At the evGW0 from r2SCAN level, orthorhombic CaHfO3 (Pnma) shows a smallest direct gap from eigenvalue self-consistent GW0 of 7.23 eV.
According to evGW0 from r2SCAN, MgHgSe2 (Pmn21) has a smallest direct gap from eigenvalue self-consistent GW0 of 1.69 eV.
At the evGW0 from r2SCAN level, CdZnTe₂ (I4̄2d) shows a smallest direct gap from eigenvalue self-consistent GW0 of 2.13 eV.
At the evGW0 from r2SCAN level, Zn3BeS4 (R3m) shows a smallest direct gap from eigenvalue self-consistent GW0 of 4.38 eV.
At the evGW0 from r2SCAN level, BiCdSe2Br (Pnma) shows a smallest direct gap from eigenvalue self-consistent GW0 of 2.46 eV.
According to evGW0 from r2SCAN, AgAlSiTe₄ (I4̄) has a smallest direct gap from eigenvalue self-consistent GW0 of 2.79 eV.
At the evGW0 from r2SCAN level, BaY₂Se₄ (Pnma) shows a smallest direct gap from eigenvalue self-consistent GW0 of 2.98 eV.
At the evGW0 from r2SCAN level, Ti₃Sn₂O₁₀ (Cmm2) shows a smallest direct gap from eigenvalue self-consistent GW0 of 3.97 eV.
According to evGW0 from r2SCAN, MgCdSe₂ (Pna2₁) has a smallest direct gap from eigenvalue self-consistent GW0 of 3.36 eV.
As measured, Ba2ZnS3 (Pnma) has a band gap of 3.18 eV (powder, optical absorption spectrum). According to evGW0 from r2SCAN, Ba2ZnS3 (Pnma) has a smallest direct gap from eigenvalue self-consistent GW0 of 3.68 eV.
At the evGW0 from r2SCAN level, MgZn2Te3 (Cc) shows a smallest direct gap from eigenvalue self-consistent GW0 of 3.07 eV.
In experiments on Al2O3 (R-3c), the band gap is 8.8 eV. At the evGW0 from r2SCAN level, alpha-aluminum(III) oxide shows a smallest direct gap from eigenvalue self-consistent GW0 of 10.03 eV.
At the evGW0 from r2SCAN level, BeZnSi₂P₄ (I4̄2m) shows a smallest direct gap from eigenvalue self-consistent GW0 of 1.83 eV.
According to evGW0 from r2SCAN, cadmium carbodiimide (R3̄m) has a smallest direct gap from eigenvalue self-consistent GW0 of 4.36 eV.
At the evGW0 from r2SCAN level, chalcopyrite BeSnAs2 (I-42d) shows a smallest direct gap from eigenvalue self-consistent GW0 of 1.76 eV.
According to evGW0 from r2SCAN, calcio-olivine (calcium orthosilicate) has a smallest direct gap from eigenvalue self-consistent GW0 of 7.74 eV.
According to evGW0 from r2SCAN, InGeSe (R3̄m) has a smallest direct gap from eigenvalue self-consistent GW0 of 0.87 eV.
Measurements on InS (Pnnm) find a smallest direct gap of 2.44 eV (single crystal, 300 K, optical measurements). At the evGW0 from r2SCAN level, orthorhombic indium(II) sulfide shows a smallest direct gap from eigenvalue self-consistent GW0 of 2.60 eV.
According to evGW0 from r2SCAN, HgAuS (C2/m) has a smallest direct gap from eigenvalue self-consistent GW0 of 1.67 eV.
At the evGW0 from r2SCAN level, BaZn(BO₃)F (P6̄) shows a smallest direct gap from eigenvalue self-consistent GW0 of 7.59 eV.
According to evGW0 from r2SCAN, BaCd₂O₃ (Immm) has a smallest direct gap from eigenvalue self-consistent GW0 of 2.50 eV.
At the evGW0 from r2SCAN level, orthorhombic distrontium silicide shows a smallest direct gap from eigenvalue self-consistent GW0 of 0.99 eV.
According to evGW0 from r2SCAN, SiAs4Se8 (F-43m) has a smallest direct gap from eigenvalue self-consistent GW0 of 1.78 eV.
According to evGW0 from r2SCAN, SrBi₂O₆ (P3̄1m) has a smallest direct gap from eigenvalue self-consistent GW0 of 3.52 eV.